With HSE06 hybrid DFT, we obtain for Nb<sub>2</sub>CuCS<sub>2</sub> (space group P3m1) a calculated electronic band gap of 0.00 eV.
With vdW-DF-cx, we obtain for MgWCo4Ga2 (space group P4/mmm) a DOS within ~0.2 eV of E<sub>F</sub> of 0.540 states/eV per atom, an electron spin polarization in an energy window around E<sub>F</sub> of 61.53 % and a largest atomic spin magnetic moment of 0.573 Bohr magnetons.
Calculations on Co<sub>2</sub>NiIr<sub>2</sub>Al<sub>5</sub> (space group P1) (Cm order) with MACE-MPA-0 (machine-learned potential) yield an average volume per atom of 12.7 Å³ per atom.
With CHGNet 0.3.0 (machine-learned potential), we obtain for CuPt-ordered GaP<sub>0.5</sub>As<sub>0.5</sub> (at 1.5 GPa) a frequency of the lowest Γ-point optical mode (negative values denote imaginary frequencies) of 53.92 cm⁻¹.
With r2SCAN meta-GGA, we obtain for SnTiH6 (space group Fm-3m) a crystal density of 2.753 g cm⁻³, a ⟨d<sub>NN</sub>⟩ of 1.842 Å, an a-axis length of 7.468 Å and a d<sub>avg</sub> (H site to first-shell neighbours) of 1.834 Å.
Calculations on Fr<sub>3</sub>KBr<sub>4</sub> (space group Cmmm) with DD-r2SCANH yield a calculated minimum vertical band gap of 6.739 eV.
Calculations on Zr<sub>2</sub>YSe<sub>4</sub> (space group P2/m) with MACE-MPA-0 (machine-learned potential) yield a compression modulus of 65 GPa.
With r2SCAN meta-GGA, we obtain for Ca<sub>3</sub>Mg (space group Cmcm) a maximum distance from Ca to its first-shell neighbors of 4.336 Å.
With DFT (PBEsol), we obtain for KN3 (space group R-3m) a calculated minimum vertical band gap of 4.545 eV.
With TM, we obtain for GdYO<sub>4</sub> (space group Cm) (on the lattice of LuYO4) a largest atomic spin magnetic moment of 6.744 Bohr magnetons.
With DFT (PBEsol), we obtain for Pb<sub>4</sub>Sn<sub>3</sub>Te<sub>7</sub> (space group R3m) (-3.6% biaxial strain in the (0001) plane) a ΔE vs. the undeformed cell of 16.67 meV atom⁻¹ and a direction-averaged in-plane stress σ<sub>ip</sub> (positive for tension) of -2.226 GPa.
With rSCAN, we obtain for MgPd<sub>3</sub>Cu<sub>2</sub> (space group P-3m1) (+1.5% biaxial strain in the (10-10) plane) an average volume per atom of 14.1 Å³ per atom.
With r2SCAN meta-GGA, we obtain for C<sub>4</sub>H<sub>9</sub>N<sub>5</sub> (space group C2/c) (-1% biaxial strain in the (001) plane) (remark: doubtful) a m<sub>h</sub>* (harmonic average over directions) of 3.670 m_0.
With HSE06 hybrid DFT, we obtain for Ba<sub>3</sub>Mg<sub>2</sub>Cu<sub>2</sub>As<sub>4</sub> (space group P-3m1) a calculated minimum vertical band gap of 1.253 eV and a m<sub>h</sub>* (harmonic average over directions) of 0.190 m_0.
With r2SCAN meta-GGA, we obtain for CaZrSO<sub>6</sub> (space group P312) a compression modulus of 119 GPa.
Calculations on Au<sub>2</sub>CdSiS<sub>3</sub>Te (space group Cm) with HSE06 hybrid DFT yield a calculated electronic band gap of 0.79 eV.
With GW (G0W0@PBE), we obtain for AlGa (space group R-3m) a DOS within ~0.2 eV of E<sub>F</sub> of 0.375 states/eV per atom and an average electron speed at the Fermi level of 14.58 10⁵ m/s.
Experimentally, unstrained C16H24Cl2N2O4 (P-1) has a volume of 8.71 Å³/atom (100 K, diffraction). With HSE06+D3, we obtain for C<sub>16</sub>H<sub>24</sub>Cl<sub>2</sub>N<sub>2</sub>O<sub>4</sub> (space group P-1) (+1% biaxial strain in the (001) plane) an average volume per atom of 8.8 Å³ per atom.
Calculations on CdMgSTe (space group I-4m2) (at 4 GPa) with DFT (PBEsol) yield a DOS within ~0.2 eV of E<sub>F</sub> of 0.105 states/eV per atom.
Calculations on Mg<sub>3</sub>Cd<sub>2</sub>HgSe<sub>6</sub> (space group P3m1) (at 2 GPa) with r2SCAN meta-GGA yield an average volume per atom of 26.7 Å³ per atom.
With HSE06 hybrid DFT, we obtain for CuBeSe2 (space group I-42d) (-0.5% uniaxial strain along [110]) a DOS within ~0.2 eV of E<sub>F</sub> of 0.515 states/eV per atom.
Calculations on ordered Ta<sub>0.5</sub>Nb<sub>0.5</sub>Sn<sub>2</sub> (space group I422) (+4.5% biaxial strain in the (110) plane) with HSE06 hybrid DFT yield a DOS within ~0.2 eV of E<sub>F</sub> of 0.466 states/eV per atom, a ΔE vs. the undeformed cell of 55.72 meV atom⁻¹ and a direction-averaged in-plane stress σ<sub>ip</sub> (positive for tension) of 8.128 GPa.
With HISS, we obtain for Fe3B (space group I-42m) (-1.2% biaxial strain in the (100) plane) a DOS within ~0.4 eV of E<sub>F</sub> of 0.244 states/eV per atom, an electron spin polarization in an energy window around E<sub>F</sub> of -27.65 % and a largest atomic spin magnetic moment of 2.971 Bohr magnetons.
With HSE06 hybrid DFT, we obtain for ordered CdAl<sub>1.5</sub>Ga<sub>0.5</sub>Se<sub>4</sub> (space group C2) a formation energy from the elements of -0.91 eV/atom.
With EAM (force field), we obtain for Co<sub>7</sub>Ag (space group P-6m2) an average volume per atom of 12.0 Å³ per atom.
Calculations on ordered MgS<sub>0.25</sub>Se<sub>0.5</sub>Te<sub>0.25</sub> (space group C2) with r2SCAN meta-GGA yield a formation energy from the elements of -1.39 eV/atom.
Calculations on MgVN<sub>2</sub> (space group P6<sub>3</sub>/mmc) (on the lattice of MgMoN2) with r2SCAN meta-GGA yield a total magnetic moment per atom of 0.24 Bohr magnetons per atom.
Calculations on NiAl<sub>2</sub>Se<sub>4</sub> (space group C2/m) with r2SCAN meta-GGA (remark: not the ground state; doubtful) yield an average volume per atom of 19.1 Å³ per atom.
Calculations on MnCo2Tl3 (space group P4/mmm) with AM05 yield a calculated electronic band gap of 0.00 eV.
With BLYP, we obtain for CsInBiH (space group P3m1) (-2% biaxial strain in the (0001) plane) an average volume per atom of 37.0 Å³ per atom.
Measurements on NbO2 (I41/a) find a formation enthalpy of -796.2 kJ/mol (298 K). With MACE-MPA-0 (machine-learned potential), we obtain for NbO<sub>2</sub> (space group P6<sub>3</sub>/mmc) (remark: doubtful: it includes the strain energy of another functional's geometry) a formation energy from the elements of -2.31 eV/atom.
Calculations on Mg2NiAu3Zn10 (space group Cm) with r2SCAN meta-GGA yield an average volume per atom of 15.5 Å³ per atom.